Simulation summary

ZnIn2Ge3O10 in Amm2 by HSE06 -> computed Eg^dir 2.34 eV
MgZn3Se4 (magnesium zinc selenide) in I-42m by r²SCAN -> computed Eg^dir 2.18 eV
CrSnO4F2 in C2/m by HSE06 -> computed Eg^dir 3.71 eV, computed band-gap energy (incl. SOC) 3.66 eV
Ca2GaAlO5 (calcium gallium aluminum oxide) in Ima2 by HSE06 -> computed Eg^dir 4.48 eV
In2SnTe (indium tin telluride) in I-42d by HSE06 -> computed Eg^dir 0.34 eV
Y3AlO6 (yttrium aluminum oxide) in R-3 by HSE06 -> computed Eg^dir 6.37 eV
Cs4MgCd5Te2S6 in P21 by HSE06 -> computed Eg^dir 2.98 eV, computed band-gap energy (incl. SOC) 2.86 eV
CoMnO4 (cobalt manganese oxide) in Pmc21 by r2SCAN+U+rVV10 -> computed Eg^dir 1.51 eV
calcium indate in Fd-3m by r²SCAN -> computed Eg^dir 2.64 eV [expt.: CaIn2O4 (Pnma): band gap = 3.2 eV (powder, approximate, RuO2-loaded photocatalyst)]
Bi2GeTe4 in R-3m by HSE06 -> computed Eg^dir 1.03 eV, computed band-gap energy (incl. SOC) 0.00 eV [expt.: band gap = 0.2 eV, band gap = 0.18 eV]
3R-niobium disulfide by HSE06 -> computed Eg^dir 0.70 eV
BaTaF6 (barium tantalum fluoride) in R-3 by HSE06 -> computed Eg^dir 2.36 eV, computed band-gap energy (incl. SOC) 2.24 eV
SrSn2O3 (strontium tin oxide) in Pcca by HSE06 -> computed Eg^dir 2.99 eV
Hf2GeAsS4 in P-3m1 by HSE06 -> computed Eg^dir 1.60 eV, computed band-gap energy (incl. SOC) 0.70 eV, theoretical density 5.05 g/cc, formation energy with respect to competing phases 14 meV per atom
MgBe2F6 (magnesium beryllium fluoride) in C2 by HSE06 -> computed Eg^dir 9.87 eV
MnTi2O6 (manganese titanium oxide) in I41/amd by r²SCAN -> computed Eg^dir 1.10 eV
BiInS3 in Pnma by HSE06 -> computed Eg^dir 2.36 eV, computed band-gap energy (incl. SOC) 1.96 eV [expt.: BiInS3 (Pnma): band gap = 1.3 eV (film, 500 nm, optical absorption)]
barium aluminate in P-31m by HSE06 -> computed Eg^dir 6.10 eV [expt.: BaAl2O4 (P63): optical gap = 6.5 eV (roughly, at 10 K, by ultraviolet excitation spectroscopy, on a powder)]
silicon diselenide in P-3m1 by HSE06 -> computed Eg^dir 1.82 eV, computed band-gap energy (incl. SOC) 1.04 eV [expt.: SiSe2 (phase not stated): band gap = 2.4 eV]
SeO3 in R-3c by r2SCAN+rVV10 -> computed Eg^dir 1.25 eV
Mn2SnO6 (manganese tin oxide) in Pbcn by HSE06 -> computed Eg^dir 3.11 eV
Ag2ZnSi4H3I3 in P-1 by HSE06 -> computed Eg^dir 1.80 eV
Ga3SbAs2 in Cmc21 by HSE06 -> computed Eg^dir 0.52 eV, computed band-gap energy (incl. SOC) 0.45 eV
Au2ThBr4Cl2 in P42/mnm by HSE06 -> computed Eg^dir 2.70 eV
BiAsS4 in P4/n by HSE06+D3 -> computed Eg^dir 2.26 eV, theoretical density 4.92 g/cc, formation energy with respect to competing phases 140 meV per atom
KGd3O2NI3 in C2/m by HSEsol -> computed Eg^dir 3.62 eV, computed band-gap energy (incl. SOC) 3.46 eV, theoretical density 5.94 g/cc, formation energy with respect to competing phases 47 meV per atom
CsBeSi3P5 in C2/c by r²SCAN -> computed Eg^dir 1.16 eV
AgCd2AlO4 in I-42m by HSE06 -> computed Eg^dir 1.78 eV, computed band-gap energy (incl. SOC) 1.34 eV
SrNdAlGeO6 in P21/m by HSE06 (remark: 4f levels left out) -> computed Eg^dir 5.42 eV, computed band-gap energy (incl. SOC) 5.42 eV
Y3SiN4F in I4/mcm by HSE06 -> computed Eg^dir 3.09 eV, computed band-gap energy (incl. SOC) 3.02 eV
Cu7Mo3O15(ClO4)(OH) in P1 by HSE06 -> computed Eg^dir 2.86 eV, theoretical density 4.18 g/cc, formation energy with respect to competing phases 79 meV per atom
Cu2Al2TeS3 in C2 by HSE06 -> computed Eg^dir 2.39 eV, computed band-gap energy (incl. SOC) 2.35 eV